Simulation summary

Within HSE06, In2GaAlN4 [No. 38] is found to have a computed largest spacing between adjacent energy levels near the Fermi level of 1.803 eV and a computed energy gap between occupied and unoccupied states of 1.803 eV.
Within evGW0@r²SCAN, a tellurium-on-selenium substitution (Te(Se)) (site 2 of 3) in Cd3ZnSSe3 [No. 156] (1 in 12) is found to have a computed largest spacing between adjacent energy levels near the Fermi level of 1.353 eV and a computed energy gap between occupied and unoccupied states of 1.353 eV.
Within TASK, a germanium-on-oxygen substitution (Ge(O)) (site 3 of 3) in β-Y2Si2O7 (14.3% Ge) is found to have a computed largest spacing between adjacent energy levels near the Fermi level of 2.282 eV and a computed energy gap between occupied and unoccupied states of 2.282 eV.
GdVO4 [I41/amd] was studied in vdW-DF2, where its computed largest spacing between adjacent energy levels near the Fermi level equals 2.680 eV and its computed energy gap between occupied and unoccupied states equals 2.680 eV.
Within HSE06@PBE, a neutral silicon-on-germanium antisite (Si(Ge)) (next to 3 Ge and 1 Si) in ordered Si0.5Ge0.5 [No. 44] (32-atom cell) is found to have a computed largest spacing between adjacent energy levels near the Fermi level of 1.032 eV and a computed energy gap between occupied and unoccupied states of 1.032 eV. Experimentally, Si0.5Ge0.5 (alloy, amorphous) has an optical gap of 1.43 eV (film, hydrogenated a-Si,Ge:H, about 50 at.% Ge, magnetron sputtered, Tauc plot).
A neutral tellurium vacancy defect (Vac(Te)) in ordered GeSe0.5Te0.5 [No. 160] (28-atom cell) was studied in r²SCANh, where its computed largest spacing between adjacent energy levels near the Fermi level equals 0.329 eV and its computed energy gap between occupied and unoccupied states equals 0.329 eV.
Within PBEsol, rutile SnO2 [P42/mnm] is found to have a computed largest spacing between adjacent energy levels near the Fermi level of 0.878 eV and a computed energy gap between occupied and unoccupied states of 0.878 eV. As measured, it has a band gap of 3.7 eV (rutile, 0 K).
Within LDA, a bromine-on-selenium substitution (Br(Se)) in MgCd5SeTe5 [No. 6] (1 in 4) is found to have a computed largest spacing between adjacent energy levels near the Fermi level of 0.546 eV and a computed energy gap between occupied and unoccupied states of 0.000 eV.
A zinc-on-copper substitution (Zn(Cu)) in chalcopyrite CuBS2 (1 in 10) was studied in r²SCAN, where its computed largest spacing between adjacent energy levels near the Fermi level equals 1.840 eV and its computed energy gap between occupied and unoccupied states equals 0.000 eV. Experimentally, CuBS2 (I-42d) has an optical gap of 3.61 eV (at an unstated temperature, by diffuse reflectance, on a powder).
Within B1WC, Ge substituting for As (site 1 of 2) in Ba8AgAs5 [I-4] (20% Ge) is found to have a computed largest spacing between adjacent energy levels near the Fermi level of 0.551 eV, a computed energy gap between occupied and unoccupied states of 0.000 eV and a M_tot per cell of 1 Bohr magnetons.
ordered WS0.5Te1.5 [No. 164] was studied in HISS, where its computed largest spacing between adjacent energy levels near the Fermi level equals 0.484 eV and its computed energy gap between occupied and unoccupied states equals 0.484 eV.
A neutral bromine vacancy defect (Vac(Br)) (site 1 of 2) in CsSnFBr2 [No. 2] (30-atom cell) was studied in HSE06, where its computed largest spacing between adjacent energy levels near the Fermi level equals 1.970 eV, its computed energy gap between occupied and unoccupied states equals 1.354 eV, its M_tot per cell equals 1 Bohr magnetons and its max. atomic spin moment ms equals 0.092 Bohr magnetons.
Within B1WC, Rb2ZrCl4Br2 [No. 12] is found to have a computed largest spacing between adjacent energy levels near the Fermi level of 4.360 eV and a computed energy gap between occupied and unoccupied states of 4.360 eV. Experimentally, Rb2ZrCl4Br2 (alloy, Fm-3m) has an optical gap of 3.78 eV (optical band gap).
Within LDA, neutral interstitial indium (In(i)) in InHBr [No. 12] (36-atom cell) is found to have a computed largest spacing between adjacent energy levels near the Fermi level of 1.436 eV and a computed energy gap between occupied and unoccupied states of 0.000 eV.
A bismuth-on-silicon substitution (Bi(Si)) in CaMoSiO5 [No. 15] (1 in 4) was studied in r²SCAN (remark: doubtful: the result may have an error that comes from the set-up or the analysis), where its computed largest spacing between adjacent energy levels near the Fermi level equals 0.293 eV.
A lutetium-on-silver substitution (Lu(Ag)) in chalcopyrite AgAlTe2 (1 in 10) was studied in DD-RSH-CAM (remark: doubtful: the k-mesh, or the interpolation on it, may be too coarse), where its computed largest spacing between adjacent energy levels near the Fermi level equals 1.793 eV, its M_tot per cell equals 0.000 Bohr magnetons and its max. atomic spin moment ms equals 0.000 Bohr magnetons. As measured, undoped AgAlTe2 (I-42d) has a band gap of 2.35 eV.
Within HSE06, a neutral molybdenum vacancy defect (Vac(Mo)) (site 2 of 3) in WMo3SSe7 [No. 6] (24-atom cell) is found to have a computed largest spacing between adjacent energy levels near the Fermi level of 0.400 eV and a computed energy gap between occupied and unoccupied states of 0.400 eV.
SnPt3Se8 [C2/m] was studied in HSE06, where its computed largest spacing between adjacent energy levels near the Fermi level equals 0.422 eV and its computed energy gap between occupied and unoccupied states equals 0.422 eV.
A phosphorus-on-aluminum substitution (P(Al)) in chalcopyrite CuAlS2 [No. 122] (1 in 8) was studied in vdW-DF, where its computed largest spacing between adjacent energy levels near the Fermi level equals 1.213 eV and its computed energy gap between occupied and unoccupied states equals 1.213 eV. In the lab, undoped CuAlS2 (I-42d) shows a band gap of 3.5 eV (optical absorption and thermoreflectance).
A neutral barium vacancy defect (Vac(Ba)) (site 2 of 2) in KBa4Bi3O [No. 140] (36-atom cell) was studied in LDA (remark: doubtful: the moment doesn't fit the electron count, so bands are partly filled on this k-mesh), where its computed largest spacing between adjacent energy levels near the Fermi level equals 0.690 eV and its computed energy gap between occupied and unoccupied states equals 0.000 eV.
Within mBJ, 8H-SiC is found to have a computed largest spacing between adjacent energy levels near the Fermi level of 2.729 eV and a computed energy gap between occupied and unoccupied states of 2.729 eV. Experiment gives it a band gap of 2.8 eV (8-layer polytype, optical).
A neutral oxygen vacancy defect (Vac(O)) (6-fold site) in murdochite-type Mg6MnO8 (30-atom cell) was studied in DD-RSH-CAM, where its computed largest spacing between adjacent energy levels near the Fermi level equals 3.022 eV, its computed energy gap between occupied and unoccupied states equals 1.635 eV, its M_tot per cell equals 6 Bohr magnetons and its max. atomic spin moment ms equals 3.019 Bohr magnetons.
Cu2HgGeS3Se [Cm] was studied in r²SCAN+D3(BJ)-ATM, where its computed largest spacing between adjacent energy levels near the Fermi level equals 0.228 eV and its computed energy gap between occupied and unoccupied states equals 0.228 eV.
A neutral selenium-on-tin antisite (Se(Sn)) in SnPt2S4Se2 [No. 156] (36-atom cell) was studied in HSE06+D3, where its computed largest spacing between adjacent energy levels near the Fermi level equals 1.262 eV and its computed energy gap between occupied and unoccupied states equals 1.262 eV.
Within HSE06, TiSnS4 [No. 17] is found to have a computed largest spacing between adjacent energy levels near the Fermi level of 2.401 eV and a computed energy gap between occupied and unoccupied states of 2.401 eV.
A sulfur-on-oxygen substitution (S(O)) in Ca4NiO6 [No. 167] (1 in 24) was studied in HSE06, where its computed largest spacing between adjacent energy levels near the Fermi level equals 2.551 eV and its computed energy gap between occupied and unoccupied states equals 2.551 eV.
Within DD-r²SCANH, P substituting for Te (site 3 of 4) in MgCd5S2Te4 [P3m1] (1 in 12) (remark: doubtful: the run may have ended in a false, metastable or unconverged electronic or spin state) is found to have a computed largest spacing between adjacent energy levels near the Fermi level of 1.165 eV, a M_tot per cell of 0.000 Bohr magnetons and a max. atomic spin moment ms of 0.022 Bohr magnetons.
A neutral carbon-on-nitrogen antisite (C(N)) in AgNCO [No. 148] (24-atom cell) was studied in HSE06, where its computed largest spacing between adjacent energy levels near the Fermi level equals 2.161 eV, its computed energy gap between occupied and unoccupied states equals 1.383 eV, its M_tot per cell equals 1 Bohr magnetons and its max. atomic spin moment ms equals 0.203 Bohr magnetons.
Within rSCAN, a neutral phosphorus-on-gallium antisite (P(Ga)) (site 2 of 3) in Ga3Al4P6As [No. 8] (28-atom cell) is found to have a computed largest spacing between adjacent energy levels near the Fermi level of 0.944 eV and a computed energy gap between occupied and unoccupied states of 0.113 eV.
A neutral bismuth vacancy defect (Vac(Bi)) in a sheet of BiSeBr (36-atom cell) was studied in r²SCAN, where its computed largest spacing between adjacent energy levels near the Fermi level equals 1.602 eV and its computed energy gap between occupied and unoccupied states equals 0.330 eV.
Within HSE06, an iron-on-silicon substitution (Fe(Si)) in Si2CN4 [No. 7] (1 in 8) is found to have a computed largest spacing between adjacent energy levels near the Fermi level of 2.443 eV, a computed energy gap between occupied and unoccupied states of 0.668 eV, a M_tot per cell of 4 Bohr magnetons and a max. atomic spin moment ms of 3.965 Bohr magnetons.
An arsenic-on-nitrogen substitution (As(N)) in chalcopyrite ZnSnN2 (1 in 16) was studied in HSE06, where its computed largest spacing between adjacent energy levels near the Fermi level equals 0.473 eV and its computed energy gap between occupied and unoccupied states equals 0.473 eV.